Simulation summary

| crystal | symmetry | functional | volume [Å³/atom] | measured |
|---|---|---|---|---|
| Cu2AgGa8 | C2/m | DFT-r2SCAN | 17 | - |
| Na2BaSnS4 | I-42m | r²SCAN+rVV10 | 26 | - |
| Y2Sb | P4/nmm | r²SCAN+rVV10 | 28 | - |
| barium titanium oxide (BaTiO3) | C2/c | DFT-r2SCAN | 18 | BaTiO3 (R3m): volume = 12.83 Å³/atom (diffraction) |
| Sr10Mg4FeMo5O30 | P-1 | r²SCAN+U | 12 | - |
| Sr3Ca12Al | P4/mmm | DFT-r2SCAN | 42 | - |
| Sr8ZnGa2 | C2/m | DFT-r2SCAN | 39 | - |
| Ba3Cu2Sb4 | C2/m | r²SCAN+rVV10 | 32 | - |
| Ca2LaGaN | P4/mmm | DFT-r2SCAN | 24 | - |
| MoMnRhGe | F-43m | DFT-r2SCAN | 14 | - |
| Ce4PaP5 | I4/m | DFT-r2SCAN | 25 | - |
| Co2VGe | Fm-3m | DFT-r2SCAN | 12 | - |
| CuAl2(P2O7)2 | P21/c | r²SCAN+U | 12 | - |
| K3PdSc2O6 | C2/m | DFT-r2SCAN | 14 | - |
| GeV2Br6 | C2/m | r²SCAN+U+rVV10 | 27 | - |
| C24H34N2O10 | P-1 | r²SCAN+rVV10 | 9 | - |
| LiYMo3O8 | P3m1 | r²SCAN+U | 12 | - |
| Ba3Au2Bi2 | C2/m | r²SCAN+rVV10 | 35 | - |
| ditantalum carbide (Ta2C) | P-31m | DFT-r2SCAN | 14 | Ta2C (P-3m1): volume = 13.77 Å³/atom (293 K, diffraction) |
| C16H9BCl4F2N2O | P-1 | r²SCAN+rVV10 | 12 | - |
| MgNi15Al4 | P4/mmm | DFT-r2SCAN | 11 | - |
| BaInBi2 | C2/c | r²SCAN+rVV10 | 35 | - |
| Ba2PmAg5S6 | C2/m | DFT-r2SCAN | 24 | - |
| NaGaSn2Cl6 | R3 | r²SCAN+rVV10 | 28 | - |
| YMg3Ni7Rh | R3m | DFT-r2SCAN | 14 | - |
| CaYMgAl | F-43m | DFT-r2SCAN | 26 | - |
| YbY2S4 | I-42d | DFT-r2SCAN | 21 | - |
| WNi5Zn4 | P4/mmm | DFT-r2SCAN | 12 | - |
| Ba2Cu7Al12 | P-6 | DFT-r2SCAN | 17 | - |
| Fe2Co5Ir | I4/mmm | DFT-r2SCAN | 12 | - |
| Mg3Ag2Ga9 | Immm | DFT-r2SCAN | 18 | - |
| La7Bi3N2 | I4/mmm | r²SCAN+rVV10 | 29 | - |